compound; symmetry; system; method; remark; result; lab value
Fe3Ni3Sb2As; P-6, No. 174; -; hybrid DFT (HSE06); not the ground state; "average DOS within approximately ±0.4 eV of the Fermi level 0.296 states/eV per atom; spin polarisation near the Fermi level 0.42 %; maximum spin magnetic moment on a single atom 3.182 μ_B"; -
CuC2NH2Br; P-1; +2.4% biaxial strain in the (010) plane; rev-vdW-DF2; -; cell volume per atom 13.8 A^3/atom; unstrained CuC2NH2Br (P-1): volume = 13.89 Å³/atom (120 K, diffraction)